Simulation summary

* fluorite-type lead(IV) oxide: DFT-r2SCAN volume 12.6 Å³ per atom; vs experiment: PbO2 (P42/mnm): volume = 13.88 Å³/atom (diffraction)
* Li2BeGeS4 [I-4]: DFT-r2SCAN volume 18.4 Å³ per atom
* Cs4Na4Sb [I4/m]: DFT-r2SCAN volume 65.6 Å³ per atom
* Na2S3 [C2/c]: r2SCAN+rVV10 volume 22.0 Å³ per atom
* Ge2Lu4O12Zr [#12]: DFT-HSE06 volume 11.8 Å³ per atom
* F6GeN2O8S2 [#12]: rev-vdW-DF2 volume 13.9 Å³ per atom
* Fe4Pd3Au [I4/mmm]: DFT-r2SCAN volume 14.0 Å³ per atom
* Al3GeRbSb2 [#15]: DFT-HSE06 volume 28.6 Å³ per atom
* CoGaSn [#216]: DFT-r2SCAN volume 16.9 Å³ per atom
* Be2Os [#139]: DFT-r2SCAN volume 10.2 Å³ per atom
* half-Heusler CaLiP [#216]: DFT-r2SCAN volume 22.8 Å³ per atom
* Hf8S [#189]: DFT-r2SCAN volume 20.8 Å³ per atom